Cu3In [P-3m1], at 2 GPa by r²SCAN → DOS near EF (about ±0.2 eV) 0.281 states/eV per atom, mean Fermi velocity ⟨vF⟩ 8.865 10⁵ m/s
TaNbS5 [Amm2], at 3 GPa by r²SCAN → DOS near EF (about ±0.2 eV) 0.516 states/eV per atom
RuCo [R-3m] by r²SCAN (remark: not the ground state) → DOS near EF (about ±0.2 eV) 1.274 states/eV per atom, mean Fermi velocity ⟨vF⟩ 4.063 10⁵ m/s, electron spin polarization in an energy window around EF -14.30 %, maximum local spin moment 1.806 Bohr magnetons
L12 Pd3Fe by WC → DOS near EF (about ±0.2 eV) 0.873 states/eV per atom, mean Fermi velocity ⟨vF⟩ 3.005 10⁵ m/s, electron spin polarization in an energy window around EF -45.09 %, maximum local spin moment 3.323 Bohr magnetons; vs expt.: ordered moment = 2.7 μB (Cu3Au type, for Fe)
Zr2Nb3N5 [R-3m] by r²SCAN (remark: doubtful) → DOS near EF (about ±0.2 eV) 0.447 states/eV per atom
body-centered tetragonal In, +1.5% biaxial strain in the (001) plane by GGA-PBE → DOS near EF (about ±0.2 eV) 0.472 states/eV per atom, mean Fermi velocity ⟨vF⟩ 14.17 10⁵ m/s
MoVP2I2 [P-6m2], at 1.5 GPa by rev-vdW-DF2 → DOS near EF (about ±0.2 eV) 0.943 states/eV per atom, electron spin polarization in an energy window around EF 51.31 %, maximum local spin moment 1.438 Bohr magnetons
GeSb2S4 [R3m], on the lattice of GeSb2Se4 by rVV10 (remark: doubtful) → DOS near EF (about ±0.2 eV) 0.109 states/eV per atom
Ru2Ni [Fm-3m] by DFT-LDA → DOS near EF (about ±0.2 eV) 1.613 states/eV per atom, mean Fermi velocity ⟨vF⟩ 3.523 10⁵ m/s
A15 Nb3Pt [Pm-3n] by SCAN → DOS near EF (about ±0.2 eV) 1.171 states/eV per atom
Li2AsCl [P-6m2] by DFT-LDA → DOS near EF (about ±0.2 eV) 0.094 states/eV per atom
FeCo2Ni [P4/mmm] by GGA-PBE → DOS near EF (about ±0.2 eV) 1.183 states/eV per atom, mean Fermi velocity ⟨vF⟩ 2.634 10⁵ m/s, electron spin polarization in an energy window around EF -69.77 %, maximum local spin moment 2.498 Bohr magnetons
WSnS3Se [P3m1], +2% biaxial strain in the (0001) plane, other dimensions held by PBE+D3(BJ) → DOS near EF (about ±0.2 eV) 0.256 states/eV per atom, average in-plane normal stress (+ tensile, − compressive) 2.806 GPa
AlB2-type NbB2 by r²SCAN → DOS near EF (about ±0.2 eV) 0.322 states/eV per atom, mean Fermi velocity ⟨vF⟩ 8.589 10⁵ m/s, shear modulus (VRH average) 211.2 GPa, Young's modulus E in the Hill approximation 512.2 GPa, elastic stiffness constant C11 609.5 GPa, elastic stiffness constant C12 127.5 GPa; vs expt.: Young's modulus = 630 GPa
AgCuRu [P3m1] by LAK → DOS near EF (about ±0.2 eV) 0.788 states/eV per atom, mean Fermi velocity ⟨vF⟩ 4.150 10⁵ m/s
Ca2SnPBr3 [P4/mmm] by rev-vdW-DF2 (remark: doubtful: the k-mesh, or the interpolation on it, may be too coarse) → DOS near EF (about ±0.2 eV) 0.109 states/eV per atom
Fe5Co4Ni [Cmmm], +1.6% biaxial strain in the (001) plane by GGA-PBEsol → DOS near EF (about ±0.2 eV) 0.995 states/eV per atom, electron spin polarization in an energy window around EF -72.59 %, maximum local spin moment 2.706 Bohr magnetons, elastic strain energy 1.863 meV per atom, average in-plane normal stress (+ tensile, − compressive) 2.242 GPa
HfCrN2 [P-6m2] by GGA-PBE → DOS near EF (about ±0.2 eV) 0.486 states/eV per atom, electron spin polarization in an energy window around EF 29.25 %, maximum local spin moment 1.662 Bohr magnetons
TiNb2TaC4 [P2/m] by WC → DOS near EF (about ±0.2 eV) 0.348 states/eV per atom
WNiSi2 [P4/mmm] by r²SCAN → DOS near EF (about ±0.2 eV) 0.422 states/eV per atom, mean Fermi velocity ⟨vF⟩ 5.109 10⁵ m/s
Pt3Se4Te2 [P3m1] by PBE+D3(BJ) → DOS near EF (about ±0.2 eV) 0.316 states/eV per atom
CdSnS2 [P4mm] by DFT-LDA (remark: doubtful) → DOS near EF (about ±0.2 eV) 0.152 states/eV per atom
LaMnCu2 [P4/mmm] by LDA (VWN) (remark: not the ground state) → DOS near EF (about ±0.2 eV) 0.742 states/eV per atom, mean Fermi velocity ⟨vF⟩ 4.019 10⁵ m/s, electron spin polarization in an energy window around EF -21.79 %, maximum local spin moment 3.473 Bohr magnetons
Sr2ZrRuO6 [C2/m] by GGA-PBE → DOS near EF (about ±0.2 eV) 0.273 states/eV per atom, electron spin polarization in an energy window around EF -98.95 %, maximum local spin moment 1.409 Bohr magnetons
Ag [Im-3m] by GGA-PBE → DOS near EF (about ±0.2 eV) 0.289 states/eV per atom, mean Fermi velocity ⟨vF⟩ 13.66 10⁵ m/s, elastic stiffness constant C11 83.19 GPa, elastic stiffness constant C12 92.17 GPa, elastic stiffness constant C44 53.04 GPa
ordered Cd0.8Zn0.2O [R-3m] by DFT-LDA (remark: doubtful) → DOS near EF (about ±0.2 eV) 0.033 states/eV per atom
TiCo2Al [P4/mmm], -1.5% uniaxial strain along [001] by DFT-LDA → DOS near EF (about ±0.2 eV) 0.811 states/eV per atom, mean Fermi velocity ⟨vF⟩ 2.645 10⁵ m/s, electron spin polarization in an energy window around EF 0.23 %, maximum local spin moment 0.149 Bohr magnetons, elastic strain energy 1.780 meV per atom, longitudinal stress in uniaxial tension (+) or compression (−) -3.126 GPa; vs expt.: unstrained TiCo2Al (Fm-3m): ordered moment = 0.35 μB (for Co)
CdSnP2 [R3m], +1.5% uniaxial strain along [0001] by r²SCAN+rVV10 → DOS near EF (about ±0.2 eV) 0.098 states/eV per atom
Nb2CN [R-3m], +0.75% biaxial strain in the (10-10) plane by GGA-PBE → DOS near EF (about ±0.2 eV) 0.315 states/eV per atom, mean Fermi velocity ⟨vF⟩ 7.182 10⁵ m/s
InMnO3 [P63/mmc], -1.6% biaxial strain in the (0001) plane by PBE+U (remark: not the ground state) → DOS near EF (about ±0.2 eV) 0.085 states/eV per atom, electron spin polarization in an energy window around EF 100 %, maximum local spin moment 3.489 Bohr magnetons, elastic strain energy 5.543 meV per atom, average in-plane normal stress (+ tensile, − compressive) -4.609 GPa; vs expt.: unstrained InMnO3 (hexagonal manganite, P63cm): ordered moment = 3.25 μB (for Mn, 1.5 K, neutron powder diffraction)
TiVWGe6 [P2], +2.4% uniaxial strain along [010] by r²SCAN → DOS near EF (about ±0.2 eV) 0.455 states/eV per atom
SrGaSO2 [P4/mmm] by GGA-PBEsol → DOS near EF (about ±0.2 eV) 0.943 states/eV per atom